Simulation summary

crystal  space group  case  functional  calculated band-gap energy [eV]  measured
monoclinic Mo3TaN4  P2/m, #10  -  revTPSS  0.0  -
monoclinic Ge4SSe3  Pm, #6  under biaxial strain of +3.6% in the (001) plane  LDA  0.8  GeS0.25Se0.75 (alloy, Pnma): band gap 1.27 eV (nanostructure, diffuse reflectance)